{"formula": "(001) Bi3Sr7O2 surface", "sg": "I4/mmm, no. 139", "xc": "r²SCAN+rVV10", "surface energy [J/m2]": 0.46}
{"formula": "WC-type VN", "sg": "P-6m2", "xc": "r²SCAN, from the Fermi surface", "mean plasma frequency [eV]": 1.63, "lab value": "VN (Fm-3m): plasma energy 6.4 eV (film, 300 nm, spectroscopic ellipsometry)"}
{"formula": "Ga4RhNi3", "sg": "R3, no. 146", "xc": "DFT-r2SCAN", "density [g/cm³]": 9.07, "energy above competing phases [meV/atom]": 40, "cohesive energy [eV/atom]": 4.27, "states at Fermi level [per eV per atom]": 0.58}
{"formula": "Hf3C2N", "sg": "P-3m1, no. 164", "xc": "r²SCAN, from the Fermi surface", "mean plasma frequency [eV]": 5.50}